Simulation summary

[PBEsol] Sn5SSe4 (R-3m), on the lattice of Ge5SSe4: mean distance to the nearest neighbour = 2.749 Å, mean distance from the Sn site to its 6 nearest neighbours = 2.759 Å
[PBE+D3(BJ)] ordered In₀.₅Ga₀.₅S₀.₅Se₀.₅ (P6̄m2, no. 187), -2% uniaxial strain along [0001]: mean transverse strain = 0.263 %
[PBEsol] nickel tin antimonide (Ni₃Sn₂Sb₂) (Cm, no. 8), +3% biaxial strain in the (001) plane, other dimensions held: mean distance to the nearest neighbour = 2.620 Å, shortest distance from Ni to its first shell of neighbours = 2.565 Å, longest distance from Ni to its first shell of neighbours = 2.908 Å
[r2SCAN] Nb₃VC₃Si (P3m1, no. 156), -3% uniaxial strain along [1-100]: mean transverse strain = 0.996 %
[PBEsol] Al₃PAs₂ (Imm2, no. 44), -0.5% uniaxial strain along [010] (remark: doubtful): mean electron effective mass = 0.31 electron masses
[r2SCAN] thallium bismuth sulfide (TlBiS₂) (R3̄m, no. 166), at 0.5 GPa: melting point = 1111 K [measured: TlBiS2 (R-3m) at ambient pressure: melting point = 1013 K]
[rSCAN] HfGeO₄ (Cmmm, no. 65): mean electron effective mass = 0.37 electron masses
[r2SCAN] ordered BaZr₀.₅Ti₀.₅O₃ (P4/mmm, no. 123): calculated smallest direct gap = 2.717 eV
[MS2] HfZr₂SiO₈ (C2/m, no. 12), -3% uniaxial strain along [100], other dimensions held: calculated smallest direct gap = 2.996 eV
[PBE] δ′-NbN (P63/mmc), -1% biaxial strain in the (11-20) plane: calculated band gap = 0.00 eV [measured: unstrained NbN (phase not stated): band gap = 0 eV (a metal, no gap)]
[PBEsol] ordered Ge₀.₂Si₀.₈C (P3m1, no. 156): volume = 10.7 Å³ per atom
[HSE06] LaSrAlTiO₆ (F4̄3m, no. 216): calculated smallest direct gap = 4.491 eV
[SevenNet-l3i5 (machine-learned potential)] Ga4P3As (P-4m2), -2.4% biaxial strain in the (001) plane, other dimensions held (remark: without LO-TO splitting): highest zone-center phonon frequency = 347 cm⁻¹
[rVV10] GeSi7C8 (P3m1), +1% uniaxial strain along [0001]: hole mass (harmonic mean over directions) = 0.603 m_e, energy relative to the unstrained cell = 1.670 meV/atom, uniaxial stress, positive in tension = 4.914 GPa
[PET-OMat-S (machine-learned potential)] w-BN (P63mc), +2% biaxial strain in the (10-10) plane: lowest optical phonon at the zone centre (negative if imaginary) = 452.5 cm⁻¹
[PBEsol] Pb2ZrTiO6 (Amm2): lowest optical phonon at the zone centre (negative if imaginary) = -57.46 cm⁻¹, mean electronic relative permittivity = 6.674, long-wavelength refractive index (mean over directions) = 2.583 [measured: PbZr0.5Ti0.5O3 (alloy, P4mm): refractive index = 2.54 (film, ellipsometry at 633 nm); PbZr0.5Ti0.5O3 (perovskite, P4mm): electronic permittivity = 5.64 (film, spectroscopic ellipsometry)]